Computed values

a (010)-oriented RbK4F5 surface (No. 12) (7.6 Å thick) was studied in HISS, where its computed bandgap equals 7.23 eV.
Fe2S3 (No. 167) was studied in HSE03 (remark: doubtful), where its computed bandgap equals 0.46 eV.
Within r2SCAN, Nb5Sn (No. 65) is found to have a computed bandgap of 0.00 eV.
Within PBEsol+SOC, a (001)-oriented film of CoNi2Al2 (~7 Å thick, indexed on the ordered crystal's axes, outermost Ni replaced by Pt) is found to have a computed bandgap of 0.00 eV.
The (11-20) surface of HfTe (P-6m2) (7.4 Å film) was studied in PBEsol (remark: doubtful: the gap is so narrow that the bands may be crossed or inverted), where its computed bandgap equals 0.07 eV.
Within HSE06, a (11-20)-oriented Ir2CoZn surface (No. 160) (8.1 Å thick) is found to have a computed bandgap of 0.00 eV.
Within PBEsol, the (110) surface of MgZnTe2 (I-42d) (6.7 Å film) is found to have a computed bandgap of 1.84 eV.
Within HSE06, LaRh4Ge2 (No. 136) is found to have a computed bandgap of 0.00 eV.
a (110)-oriented RhPt surface (No. 141) (6.8 Å thick) was studied in HSE06, where its computed bandgap equals 0.00 eV.
a (110)-oriented K3BiO4 surface (No. 2) (7.6 Å thick) was studied in r2SCAN, where its computed bandgap equals 1.76 eV.
a (11-20)-oriented Sc2InSe surface (No. 166) (5.4 Å thick) was studied in HSE06, where its computed bandgap equals 0.00 eV.
Within PBEsol, a (100)-oriented IrIn5 surface (No. 140) (7.1 Å thick) is found to have a computed bandgap of 0.00 eV.
Within HSE06, ilmenite-type LiNbO3 is found to have a computed bandgap of 5.47 eV. As measured, LiNbO3 (R3c) has a band gap of 4.0 eV (approximate).
a (110)-oriented CsCl-type FeSi surface (9.7 Å thick) was studied in rMS-RPBEl, where its computed bandgap equals 0.00 eV. Experiment gives bulk FeSi (cubic B20, P213) a band gap of 0.07 eV (single crystal, 10 K, infrared reflectivity with Kramers-Kronig analysis).
Within HSE06, a (11-20)-oriented Ca2LaBiO6 surface (No. 148) (9.0 Å thick) is found to have a computed bandgap of 3.11 eV.
Within optB88-vdW, a (001)-oriented MnAu2Sn6 surface (No. 71) (14.3 Å thick) is found to have a computed bandgap of 0.00 eV.